According to r2SCAN+rVV10, averaged at 300 K, monoclinic Cd1 Cu2 Se3 Si1 Te1 [Cm, no. 8] has a mean hole mass of 0.68 mₑ.

At the r2SCAN level, a (130)-oriented surface of orthorhombic Li1 Nb2 O5 [Cmcm, no. 63] shows a work function of 3.15 eV.

According to r2SCANh, Mg7Al16SnGe8N32 [I-42m] has a computed band gap of 1.08 eV.

At the r2SCAN level, Ru63Pt [Fmm2] shows a shear modulus of 207 GPa and a Young's modulus of 515 GPa.

According to r2SCAN, monoclinic Ba2 Cr1 O5 [C2/m, no. 12] has a volume of 18.2 Å³ per atom.

At the r2SCAN level, orthorhombic Ba1 Cu1 Er1 S3 [Cmcm, no. 63] (remark: 4f levels left out) shows a computed band gap of 1.39 eV.

At the r2SCAN level, MgSiO3 [C2/c] (remark: without LO-TO splitting) shows a highest zone-center phonon of 1181 cm⁻¹. Measurements on MgSiO3 (R-3) find a highest zone-centre phonon of 802 cm⁻¹ (powder, 293 K, Raman spectroscopy).

According to r2SCAN, Y3InN2 [P63/mmc] has a mean surface energy of the equilibrium shape of 1.23 J/m², a share of the equilibrium shape on its main form of face of 45 %, a flatness of the equilibrium shape of 1, an elongation of the equilibrium shape of 1.4, a sphericity of the equilibrium shape of 0.92 and a formation energy of a 5 nm particle of -1.280 eV per atom.

According to r2SCAN+rVV10, tetragonal W₂N (ditungsten nitride) [I4₁/amd, no. 141] has a bulk modulus of 374 GPa.

According to r2SCAN, tetragonal Ge2 Pt7 Zn1 [I4/mmm, no. 139] has a shear modulus of 58 GPa and a Young's modulus of 159 GPa.

According to HSE06, monoclinic Ba2 H2 O3 [C2/m, no. 12] has a computed least direct gap of 4.64 eV.

At the r2SCAN level, Ta3Zn3C [Fd-3m] shows a magnetic moment of 0.00 μB per atom.

According to r2SCAN, orthorhombic Co1 Ge1 Y1 [Pnma, no. 62] has a density of 6.83 g/cm³, an energy above competing phases of 25 meV/atom, a cohesive energy of 4.87 eV/atom and a states at Fermi level of 0.46 per eV per atom.

According to r2SCAN+rVV10, hexagonal Sb3 Sc10 Tl3 [P6̄2m, no. 189] has a shear modulus of 54 GPa and a Young's modulus of 131 GPa.

At the r2SCAN+rVV10 level, a (101)-oriented surface of tetragonal Al2 Mg1 Se4 [I4̄, no. 82] (remark: may be polar) shows a surface energy of 0.68 J/m².

At the r2SCAN level, Mn4As3 [C2/m] (remark: the magnetic order is undecided) shows a largest atomic moment of 4.00 μB, a magnetisation of 0.41 T, a size of the spin polarisation at Fermi level of 26 % and a lead of parallel spins over the best other order of -79 meV per magnetic atom.

At the r2SCAN, with the LDA for the positron level, wadsleyite (dimagnesium silicate) shows a positron lifetime in the perfect crystal of 139 ps.

At the the study of a defect (r2SCAN+rVV10, against HSE06's band edges) level, the Cu interstitial (Cuᵢ) in orthorhombic Ba1 Ga2 Sb2 [Pnma, no. 62] shows a defect's formation energy in mid-gap, under the growth that favours it of 0.97 eV and an interstitial's formation energy in mid-gap, from its element of 0.92 eV.

According to BEEF-vdW, on RPBE's structures, a (100)-oriented surface of rock-salt tantalum(IV) carbide (slab: large) has an adsorption energy of CO by BEEF-vdW of -0.73 eV.

According to r2SCAN, a (011)-oriented surface of orthorhombic Cu1 S2 Tm1 [Pnma, no. 62] (remark: perhaps lowered by a distortion) has a surface energy of 0.60 J/m².

According to r2SCAN+rVV10, trigonal Ge1 Sb4 Te4 [P3̄m1, no. 164] has a volume of 30.8 Å³ per atom.

At the r2SCAN level, CaCu5-type LaCu₅ [P6/mmm, no. 191] shows a formation energy of -0.14 eV per atom. In experiments on LaCu5 (P6/mmm), the formation enthalpy is -75.7 kJ/mol, or -0.131 eV/atom (298 K).

According to r2SCAN+rVV10, α-Sn [Fd-3m] has a shear modulus of 26 GPa and a Young's modulus of 65 GPa. Experiment gives Sn (I41/amd) a shear modulus of 20.8 GPa (polycrystal, rolled). Experiment gives Sn (β (tetragonal), I41/amd) a Young's modulus of 44 GPa.

According to r2SCAN, the (21-30) surface of γ-MoC [P-6m2] has a surface energy of 3.64 J/m².

At the r2SCAN level, monoclinic N4 Sc5 Ti1 [C2/m, no. 12] shows a shear modulus of 107 GPa and a Young's modulus of 259 GPa.

According to r2SCAN, orthorhombic O7 Ti2 Zn3 [Cmc2₁, no. 36] has a bulk modulus of 171 GPa.

At the r2SCAN+rVV10 level, orthorhombic La5 O7 S6 V3 [Pmmn, no. 59] (remark: the magnetic order is undecided) shows a largest atomic moment of 1.09 μB, a magnetisation of 0.13 T and a lead of parallel spins over the best other order of 0.0 meV per magnetic atom.

According to DD-r2SCANH, cubic Ti(CO₃)₂ (titanium(IV) carbonate) [Pa3̄, no. 205] has a computed band gap of 4.89 eV.

According to r2SCAN+U, MnP4O11 [P21/c] has a shear modulus of 26 GPa and a Young's modulus of 64 GPa.

At the r2SCAN level, Li3InO3 [P-31c] shows a computed band gap of 3.76 eV.

According to r2SCAN, rhombohedral Cd1 O5 Sr4 [R3̄m, no. 166] has a bulk modulus of 102 GPa.

According to r2SCAN, tetragonal Al2 Ba1 Te4 [P4/nbm, no. 125] has a density of 4.62 g/cm³, an energy above competing phases of -72 meV/atom and a cohesive energy of 3.70 eV/atom.